NaAu2 in Fd-3m, Zn substituting for Au, 1 in 16
functional: PBE
unit-cell edge length a: 7.904 Å
average distance from the dopant site to its 6 nearest neighbors: 2.686 Å
per-atom volume change ΔV/V0: -1.235 %

CaCu₂SnSe₄ in I4̄, Ni_Cu (site 1 of 2), 1 in 8
functional: PBEsol
unit-cell edge length a: 5.828 Å
cell length c: 11.92 Å
average distance from the dopant site to its 4 nearest neighbors: 2.342 Å
per-atom volume change ΔV/V0: -0.281 %

HfNbAlC in P3̄m1, P_C (next to 6 Nb), 1 in 8
functional: PBE
unit-cell edge length a: 3.236 Å
cell length c: 14.16 Å
average distance from the dopant site to its 6 nearest neighbors: 2.351 Å
per-atom volume change ΔV/V0: 2.480 %

CsGeI₃ in R3m
functional: r²SCAN
unit-cell edge length a: 8.457 Å
cell length c: 10.95 Å
experimental value: a = 8.358, c = 10.61 Å (293 K, diffraction)

TaRu2Al in P4/mmm
functional: PBEsol
unit-cell edge length a: 3.086 Å
cell length c: 6.040 Å
mass per unit volume: 11.84 g/cm³
average nearest-neighbor distance ⟨dNN⟩: 2.645 Å
smallest interatomic separation: 2.637 Å

Zn₂Sn₃O₈ in P6₃mc, Al_Zn (4-fold site), 1 in 4
functional: r²SCAN
unit-cell edge length a: 6.280 Å
cell length c: 9.320 Å
average distance from the dopant site to its 4 nearest neighbors: 1.853 Å
per-atom volume change ΔV/V0: 0.631 %

ordered Zr₀.₂₅Ti₀.₇₅Si₀.₇₅Ge₀.₂₅ in Pm, Sb_Si (site 2 of 3), under +2.4% of biaxial strain in the (001) plane (on the ordered crystal's own axes), 8.33% Sb
functional: PBEsol
unit-cell edge length a: 5.215 Å
b lattice parameter: 3.731 Å
cell length c: 7.112 Å
average distance from the dopant site to its 9 nearest neighbors: 2.749 Å
per-atom volume change ΔV/V0: 1.124 %

Fe2PtNi9 in P-3m1
functional: PBE
unit-cell edge length a: 5.076 Å
cell length c: 6.198 Å
mass per unit volume: 10.03 g/cm³
average nearest-neighbor distance ⟨dNN⟩: 2.495 Å
smallest interatomic separation: 2.474 Å

NaFeAs in P4/nmm, Cu_Fe, 12.5% Cu
functional: PBEsol
remark: doubtful: the cells may be in different spin or electronic states, so their differences needn't come from the stated change
unit-cell edge length a: 3.910 Å
cell length c: 6.910 Å
per-atom volume change ΔV/V0: 2.671 %

ordered Mg₀.₂₅Zn₀.₇₅O in I4̄2m
functional: PBEsol
unit-cell edge length a: 4.553 Å
cell length c: 9.099 Å

MgBe₂As₂ in P3̄m1
functional: r²SCAN
unit-cell edge length a: 3.779 Å
cell length c: 6.418 Å
experimental value: a = 3.781 Å (Guinier powder X-ray diffraction)

SiGe in Fmmm
functional: PBE
unit-cell edge length a: 5.152 Å
b lattice parameter: 5.508 Å
cell length c: 9.705 Å
mass per unit volume: 4.858 g/cm³
average nearest-neighbor distance ⟨dNN⟩: 2.578 Å
mean separation ⟨d⟩ between silicon and its 6 closest neighbors: 2.693 Å

NbP in I4₁md
functional: PBE
unit-cell edge length a: 3.345 Å
cell length c: 11.46 Å
experimental value: a = 3.34, c = 11.408 Å (β)

NbWSe₂Te₂ in P6̄m2, P_Se, 1 in 8
functional: PBE+D3(BJ)
unit-cell edge length a: 3.400 Å
cell length c: 13.30 Å
average distance from the dopant site to its 3 nearest neighbors: 2.443 Å
per-atom volume change ΔV/V0: -1.525 %

beta-Sn₃N₄, O_N (site 2 of 2), 1 in 16
functional: PBEsol
unit-cell edge length a: 8.839 Å
cell length c: 3.459 Å
average distance from the dopant site to its 3 nearest neighbors: 2.091 Å
per-atom volume change ΔV/V0: 0.865 %

BaSb2O6 in P-31m, Hf substituting for Sb, 1 in 6
functional: PBEsol
unit-cell edge length a: 5.393 Å
cell length c: 5.711 Å
average distance from the dopant site to its 6 nearest neighbors: 2.072 Å
per-atom volume change ΔV/V0: 0.629 %

RbInS₂ in I4/mcm
functional: r²SCAN
unit-cell edge length a: 8.077 Å
cell length c: 6.792 Å

Pt3Fe in P4/mmm
functional: PBE
unit-cell edge length a: 3.921 Å
cell length c: 3.878 Å

CoNiSi₄ in R3̄m
functional: PBEsol
unit-cell edge length a: 3.769 Å
cell length c: 18.50 Å